## LaPdGa₂ (space group Cmmm, no. 65), at a pressure of 9 GPa
rSCAN results
density of states within about 0.2 eV of the Fermi level: 0.558 states/eV per atom

## Y₂MnAlO₆ (space group P4/mmm, no. 123)
PET-OMat-S (machine-learned potential) results
volume: 10.8 Å³/atom

## SiGe (space group Imm2)
HSE06 results
calculated band gap: 1.12 eV
observed: Si0.5Ge0.5 (alloy, amorphous): optical gap 1.43 eV (film, hydrogenated a-Si,Ge:H, about 50 at.% Ge, magnetron sputtered, Tauc plot)

## Ge7Si (space group Amm2), +4.5% shear strain between [001] and [100]
Tersoff (force field) results
energy relative to the unstrained cell: 9.475 meV/atom
shear stress: 3.017 GPa

## Zr7P4O8 (space group P-1), +0.5% uniaxial strain along [010]
PBEsol results
energy relative to the unstrained cell: 0.094 meV/atom
uniaxial stress, positive in tension: 0.499 GPa

## MgCdScGa₃O₈ (space group R3m, no. 160)
MACE-MPA-0 (machine-learned potential) results
volume: 11.7 Å³/atom

## Mn₆GaAl (space group Cmmm, no. 65), (001)-plane biaxial strain: +0.8%
PBEsol results
longest distance from Ga to its first shell of neighbours: 2.657 Å
strain normal to the (001) plane: -0.446 %

## B3AlN4 (space group P3m1)
PBEsol results
remark: without LO-TO splitting
top optical phonon: 1204 cm-1

## TiWPS (space group P-6m2)
LDA results
calculated band gap: 0.00 eV

## thorium titanate (ThTi₂O₆) (space group C2/c, no. 15), +1% strain along the [010] axis, no transverse cell relaxation
r2SCAN results
static permittivity: 36.1

## SnSi₇ (space group P4̄3m, no. 215)
PBEsol results
Vickers hardness (empirical estimate): 7.889 GPa
longitudinal speed of sound in a polycrystal: 7.116 km/s
transverse speed of sound in a polycrystal: 4.152 km/s
elastic Debye temperature: 492.4 K

## TaN (space group P63/mmc), -1.5% biaxial strain in the (11-20) plane
PBE results
volume: 10.5 Å³/atom
observed: unstrained TaN (P63/mmc): volume 9.89 Å³/atom (diffraction)

## OsFeSb₃As (space group Pm, no. 6), uniaxially strained by +1.5% along [010]
SevenNet-l3i5 (machine-learned potential) results
energy relative to the unstrained cell: 0.875 meV/atom
uniaxial stress, positive in tension: 0.920 GPa

## TaVSe₅ (space group I4mm, no. 107), at a pressure of 6 GPa
PBEsol results
density of states within about 0.2 eV of the Fermi level: 0.570 states/eV per atom

## rock-salt tin monophosphide, -4.5% strain along the [001] axis, no transverse cell relaxation
PBEsol results
density of states within about 0.2 eV of the Fermi level: 0.321 states/eV per atom
uniaxial stress, positive in tension: -11.24 GPa

## LiGaAsCl (space group I2₁2₁2₁, no. 24)
PBE results
remark: doubtful
mean distance from the Li site to its 4 nearest neighbours: 2.539 Å

## Sb₂SSeTe, 2D form, both in-plane lattice constants changed by +3%
LDA results
remark: doubtful
electron affinity: 4.73 eV

## EuCo₂Si₂ (space group I4/mmm, no. 139), (001)-plane biaxial strain: -2%
MACE-MPA-0 (machine-learned potential) results
volume: 15.4 Å³/atom

## Y₂GeMoS₈ (space group I4̄m2, no. 119), (001)-plane biaxial strain: -3%
PET-OMat-S (machine-learned potential) results
energy relative to the unstrained cell: 12.65 meV/atom
mean in-plane stress, positive in tension: -2.888 GPa

## NbVC₂ (space group R3m, no. 160)
PET-OMAD-S (machine-learned potential) results
shear modulus (Hill average): 57.27 GPa
Young's modulus (Hill average): 157.1 GPa
elastic constant C11: 292.1 GPa
elastic constant C12: 176.2 GPa
elastic constant C13: 153.6 GPa
elastic constant C33: 284.2 GPa

## B2 AuMn (space group Pm3̄m, no. 221)
PBE results
remark: not the ground state
net moment: 2.08 μB/atom

## HfTiN₂ (space group Pmmn, no. 59), lattice parameters set to HfZrN₂ values
r2SCAN results
density of states within about 0.2 eV of the Fermi level: 0.341 states/eV per atom

## rubidium graphite (RbC₈) (space group P6/mmm, no. 191)
PET-MAD-S 1.6 (machine-learned potential) results
energy of formation: -0.14 eV/atom
observed: RbC8 (Fddd): formation enthalpy -47.8 kJ/mol, or -0.055 eV/atom

## CsTiOSe (space group Pmm2, no. 25)
SevenNet-0 (machine-learned potential) results
lowest optical phonon at the zone centre (negative if imaginary): 53.20 cm⁻¹